calcium hexafluorosilicate (CaSiF6) in No. 148; PBEsol ΔSCF, scaled to measurement; estimated position of the lowest-energy 4f–5d absorption of trivalent cerium 4.57 eV
Sr-åkermanite (strontium magnesium disilicate) in No. 113; PBEsol ΔSCF, scaled to measurement; estimated position of the lowest-energy 4f–5d absorption of trivalent cerium 3.66 eV